[r²SCAN+rVV10] orthorhombic Mg4Te3Se (Pmm2): ρ_calc = 3.70 g/cm3, formation energy with respect to competing phases = 18 meV per atom, E_coh per atom = 3.31 eV per atom
[r2SCAN] orthorhombic PrSn2 (Cmmm): formation enthalpy = -0.61 eV per atom
[r²SCAN+rVV10] AgMn3Cl8 (C2/m) (remark: the magnetic order is undecided): largest atomic magnetic moment = 4.42 μB, volume magnetization μ_0M = 0.60 T, FM stabilisation energy against the most favourable competing order = 2 meV per magnetic atom
[AMSET without the carriers' screening of phonons (r²SCAN's bands fitted to HSE06's, with spin-orbit coupling)] orthorhombic K2Ni3Se4 (Fddd): fraction of hole scattering due to polar phonons in the pure crystal at 600 K = 96 %, AMSET p-type PF_best/PF_worst at 600 K and the optimal doping for the best axis = 264.7, p-type PF_max (AMSET, best axis, 600 K) = 20.0 μW/(cm K²), electrical conductivity σ computed with AMSET for 10¹⁹ cm⁻³ hole doping at 600 K = 13 S/cm, μ_p from AMSET at 600 K and 10¹⁹ holes/cm³ = 8 cm²/(V s)
[r2SCAN] trigonal Ti4TaOs (P3m1): bulk modulus B = 164 GPa
[HSEsol] monoclinic Ba2HgO2I2 (C2/m): formation enthalpy = -1.96 eV per atom
[r2SCAN] ScNiCu2 (I4/mmm): magnetization M = 0.00 μ_B/atom
[r2SCAN] trigonal CaAu6Bi2 (P3m1): ρ_calc = 14.14 g/cm3, formation energy with respect to competing phases = 28 meV per atom, E_coh per atom = 3.29 eV per atom, density of states at the Fermi energy = 0.29 per eV per atom
[strained cells' levels (r²SCAN, without spin-orbit coupling)] orthorhombic AgZnGaSe3 (C2221), temperature: 900, bands: hse06, carriers: electrons, doping: 19: electron deformation potential = 5.9 eV
[Boltzmann equation in r²SCAN+U] Ni3V2O8 (Cmce), temperature: 300 (remark: without scattering by spins): isotropically averaged lattice contribution to the thermal conductivity at 300 K (DFT+U, r2SCAN functional) = 12.48 W m-1 K-1, smallest principal value of the lattice thermal conductivity tensor at 300 K from the Boltzmann transport equation with r²SCAN+U = 10.57 W m-1 K-1, κ_lat anisotropy ratio (max/min) at 300 K from BTE calculations using r2SCAN with a Hubbard U correction = 1.32
[r2SCAN] tetragonal HfZrO4 (P-4m2): ρ_calc = 8.25 g/cm3, formation energy with respect to competing phases = 38 meV per atom, E_coh per atom = 7.64 eV per atom
[r2SCAN] Rh6Sn4B (P63/mmc): elastic shear modulus = 77 GPa, elastic modulus (E) = 200 GPa
[r²SCAN+rVV10] tetragonal MgCdTe2 (P-4m2): bulk modulus B = 40 GPa
[r2SCAN] orthorhombic Mg5Pb2 (Ibam): formation enthalpy = -0.08 eV per atom
[linear response in r²SCAN] orthorhombic Ba3Sn5 (Cmcm): electron-phonon coupling constant λ (r2SCAN) = 0.50
[an optimally tuned hybrid (PBE-based, with a spin-orbit correction)] orthorhombic Ga2GeO5 (Pnnm): theoretical energy difference ΔE_g between the smallest direct and fundamental band gaps using the optimally tuned (OT) hybrid = 0.00 eV
[r2SCAN] tetragonal BaPtAuSn2 (P4/nmm): V/N = 25.1 Å³/atom
[r2SCAN] orthorhombic Sc6Fe2Al (Immm), (110) slab: surface energy per unit area = 1.34 J m⁻²
[r²SCAN+rVV10] tetragonal Tb5ZnTe4 (I4/m): V/N = 28.5 Å³/atom
[HSE06] Dy2Zr2O7 (Fd-3m): formation enthalpy = -3.63 eV per atom
[r²SCAN0, of the electrons alone, at long wavelengths] rhombohedral BaAl2O(BO3)2 (R32): linear birefringence = 0.070, refractive index n = 1.515
[r2SCAN] monoclinic Na2ZnO2 (P21/c): V/N = 12.9 Å³/atom
[r²SCANh] Sr2GaTaO6 (I4/m): V/N = 12.2 Å³/atom; vs expt.: volume = 12.27 Å³/atom (298 K, diffraction)
[r2SCAN] cubic Zr3TlS (Pm-3m): ρ_calc = 7.54 g/cm3, formation energy with respect to competing phases = 343 meV per atom, E_coh per atom = 4.94 eV per atom, density of states at the Fermi energy = 1.06 per eV per atom
[r²SCAN+DMFT at 600 K with a fixed double counting] Fe3AlC (R-3m): relative change in ρ at one-tenth of the assumed scattering rate = 46 %
[HSE06] YMoN2 (P-1): theoretical minimum vertical gap between the valence and conduction bands = 1.09 eV
[HSE06] CsSm2CuSe4 (Cmcm) (remark: 4f levels left out): theoretical energy band gap = 1.62 eV
[r²SCAN+rVV10] tetragonal Sn5SbTe4 (I4/mmm), (110) slab: surface energy per unit area = 0.38 J m⁻²
[r2SCAN] hexagonal BaAg3Cd2 (P6/mmm): magnetization M = 0.00 μ_B/atom
[r2SCAN] tetragonal Rh2TiSi (I4/mmm): current spin polarization P (majority minus minority) = 0.00 %, min. plasma freq. over all directions = 1.95 eV, largest principal value of the plasma frequency tensor = 4.60 eV, resistivity–mean free path product = 26.5 10⁻¹⁶ Ω m², ρ_0λ along the optimal transport axis = 13.4 10⁻¹⁶ Ω m², resistivity scaling figure of merit ρ_0 × λ (worst axis) = 51.7 10⁻¹⁶ Ω m²
[r2SCAN] monoclinic Sr5Ge2N6 (C2/c): magnetization M = 0.00 μ_B/atom
[HSE06] orthorhombic CaPr2BeO5 (Pna21) (remark: 4f levels left out): theoretical energy band gap = 5.51 eV